Simulation summary

formula, space group, system, method, result, lab value
TiTaW2Mo4, P4/mmm, +1.5% biaxial strain in the (001) plane, DFT-PBEsol, cell volume per atom 16 Å³ per atom, -
Mg2Si, Fm-3m, -, DFT-r2SCAN, polycrystalline shear modulus in the Voigt-Reuss-Hill approximation 51.67 GPa; modulus of elasticity (Hill average) 120.1 GPa; elastic stiffness constant C11 129.5 GPa; elastic stiffness constant C12 24.01 GPa; elastic stiffness constant C44 50.95 GPa, "shear modulus = 47.6 GPa (single crystal, isotropic average of measured single-crystal elastic constants), Young's modulus = 120 GPa (antifluorite), C11 = 121 GPa, C12 = 22 GPa, C44 = 46.4 GPa (sound velocities)"